Computed values

crystal	space group	system	lab value	functional	result
ordered Ge0.5Si0.5O2	P321, trigonal	[0001] axis strained uniaxially by +2%	-	PBEsol	unit cell dimension a 5.063 Å; ρ_calc 2.692 g cm⁻³; smallest first-neighbour distance of silicon 1.631 Å; maximum first-shell bond length around silicon 1.632 Å; mean lateral strain ε_lat -0.806 %
Sc3Al2InN6 (scandium aluminum indium nitride)	C2/m, monoclinic	(001) in-plane biaxial strain of -1.5%	-	PBEsol	unit cell dimension a 9.669 Å; cell length b 4.317 Å; c 6.248 Å; ρ_calc 5.189 g cm⁻³; nearest-neighbor distance averaged over all atoms 2.090 Å; smallest first-neighbour distance of nitrogen 2.019 Å
Ag3 I1 S1	R32, rhombohedral	-	Ag3 I1 S1 (β, Pm-3m): density = 6.86 g/cm³ (single crystal, measured density)	PBE	unit cell dimension a 7.130 Å; c 8.444 Å; ρ_calc 6.467 g cm⁻³; nearest-neighbor distance averaged over all atoms 2.645 Å; minimum distance from Ag to any other atom 2.564 Å
Ru-Ni-Ga-Al compound RuNiGaAl	P4mm, tetragonal	-	-	PBEsol	unit cell dimension a 2.987 Å; c 5.653 Å; ρ_calc 8.446 g cm⁻³; nearest-neighbor distance averaged over all atoms 2.531 Å; smallest first-neighbour distance of nickel 2.519 Å; maximum first-shell bond length around nickel 2.987 Å
Ti-Mo compound TiMo5	P2/m, monoclinic	-	-	PBEsol	unit cell dimension a 2.736 Å; cell length b 4.413 Å; c 7.620 Å; ρ_calc 9.521 g cm⁻³; nearest-neighbor distance averaged over all atoms 2.685 Å; β (conventional cell) 90.39 °
NiCu4Zn5	P4/mmm	+1.6% biaxial strain in the (001) plane	-	PBE	unit cell dimension a 2.767 Å; c 16.91 Å; ρ_calc 8.210 g cm⁻³; nearest-neighbor distance averaged over all atoms 2.576 Å; smallest first-neighbour distance of zinc 2.518 Å; maximum first-shell bond length around zinc 2.767 Å
Zn2SnGeO6	R3	-	-	PBEsol	unit cell dimension a 5.154 Å; c 13.57 Å; ρ_calc 6.670 g cm⁻³; nearest-neighbor distance averaged over all atoms 1.945 Å; smallest first-neighbour distance of tin 2.034 Å; maximum first-shell bond length around tin 2.116 Å
CsAuTe (cesium gold telluride)	Pmma, orthorhombic	(001) in-plane biaxial strain of -1.2%	CsAuTe (Pmma): a = 6.211, b = 5.327, c = 7.172 Å (diffraction, on the paper's own axes)	PBEsol	unit cell dimension a 5.853 Å; cell length b 5.324 Å; c 7.333 Å; ρ_calc 6.649 g cm⁻³; nearest-neighbor distance averaged over all atoms 2.980 Å; smallest first-neighbour distance of gold 2.616 Å
ScNbZr2F6 (scandium niobium zirconium fluoride)	Amm2, orthorhombic	at 1.5 GPa	-	rVV10	unit cell dimension a 5.884 Å; cell length b 3.225 Å; c 14.85 Å; ρ_calc 5.117 g cm⁻³; nearest-neighbor distance averaged over all atoms 2.230 Å
1T-RhTe2	P-3m1	+2.4% biaxial strain in the (0001) plane	unstrained RhTe2 (CdI2 type, P-3m1): a = 3.92, c = 5.41 Å (high-temperature form); unstrained RhTe2 (P-3m1): density = 8.26 g/cm³ (X-ray density)	PBEsol	unit cell dimension a 4.001 Å; c 5.163 Å; ρ_calc 8.307 g cm⁻³; nearest-neighbor distance averaged over all atoms 2.651 Å; smallest first-neighbour distance of rhodium 2.651 Å; maximum first-shell bond length around rhodium 2.651 Å
L12 PtNi3	Pm-3m	at 2 GPa	PtNi3 (Pm-3m) at ambient pressure: a = 3.646 Å (295 K)	PBE	unit cell dimension a 3.643 Å; ρ_calc 12.75 g cm⁻³; nearest-neighbor distance averaged over all atoms 2.576 Å; smallest first-neighbour distance of platinum 2.576 Å; maximum first-shell bond length around platinum 2.576 Å; relative volume variation -0.945 %
Fe-Co-Sn compound FeCoSn2	P6/mmm, hexagonal	(0001) in-plane biaxial strain of +2.4%	-	PBE	unit cell dimension a 5.413 Å; c 8.615 Å; ρ_calc 8.026 g cm⁻³; nearest-neighbor distance averaged over all atoms 2.647 Å; smallest first-neighbour distance of iron 2.706 Å; maximum first-shell bond length around iron 2.717 Å